| Crystal | Symmetry | System | Theory | Result | measured |
|---|---|---|---|---|---|
| zinc-blende BP | F-43m, No. 216 | neutral V_P defect, 54-atom cell | PBE+D3(BJ) | calculated widest band gap in the vicinity of the Fermi level 0.709 eV; calculated highest occupied to lowest unoccupied eigenvalue gap 0.000 eV | undoped BP (F-43m): band gap 2.1 eV (indirect) |
| Bi2ScTiO6 | R3 | - | SevenNet-0 (machine-learned potential) | Θ_D (elastic) 309.6 K | - |
| B2 KI | - | Br_I defect, 1 in 16 | GGA-PBEsol | substitution energy E_sub -0.35 eV | - |
| WMo3 | Cmmm | - | LDA | N(E) within ~0.4 eV of E_F 0.624 states/eV per atom | - |
| InGaS2 | R3m | - | PBE+D3(BJ) | calculated VBM–CBM gap 0.93 eV | - |
| RuCuBC(010) | Amm2, No. 38 | 5.3 Å film | r²SCAN | workfunction 4.98 eV | - |
| LiBC5(010) | Amm2, No. 38 | 11.5 Å film | PBEsol+D3 | conduction band minimum below the vacuum level 4.78 eV | - |
| ZrTiSeTe3 | Pm | - | PBE+D3(BJ) | lattice constant a 6.508 Å; unit cell dimension b 3.734 Å; unit-cell parameter c 12.75 Å; β angle of the conventional unit cell 90.31 degrees | - |
| ZrGeO4 | F222, No. 22 | - | GGA-PBEsol | calculated VBM–CBM gap 3.07 eV | - |
| 4H-SnS2 | - | nanosheet, 1 layer | HSE06@PBE | calculated VBM–CBM gap 2.37 eV | bulk SnS2 (4-layer polytype, P63mc): band gap 2.22 eV (optical absorption) |
| Hf4C3N | Pm-3m | Sn substituting for Hf (next to 4 C and 2 N), 1 in 16 | PET-OMat-S (machine-learned potential) | substitution energy E_sub 5.96 eV | - |
| lonsdaleite (C) | P63/mmc | - | r²SCAN+rVV10 | calculated widest band gap in the vicinity of the Fermi level 3.545 eV; calculated highest occupied to lowest unoccupied eigenvalue gap 3.545 eV | C (phase not stated): band gap 5.4 eV |